DFT results

PBEsol predicts that C substituting for N (site 1 of 4) in GaAl2N3 (C2/m) (1 in 18) has a calculated widest gap near the Fermi level of 2.336 eV and a calculated gap between filled and empty levels of 0.000 eV. Experiment gives GaAl2N3 (alloy, P63mc) a band gap of 4.87 eV (film, optical transmittance and reflectance).
MACE-MPA-0 (machine-learned potential) gives Sr4Bi2O (I4/mmm) a volume of 32 Å³/atom.
r2SCAN gives Co on the Pt site in Ir2Pt (Cmcm) (1 of 12 replaced) a lattice constant a of 3.856 Å, a lattice constant b of 11.64 Å, a lattice constant c of 3.866 Å, a mean distance from the doped site to its 12 nearest neighbours of 2.700 Å and a change in volume per atom of -0.653 %.
TM gives Ca4Mg2Pd5AuAs8 (P-42m) (distant pair) (remark: doubtful: it includes the strain energy of another functional's geometry) an interaction energy of the pair (negative for attraction) of 0.014 eV.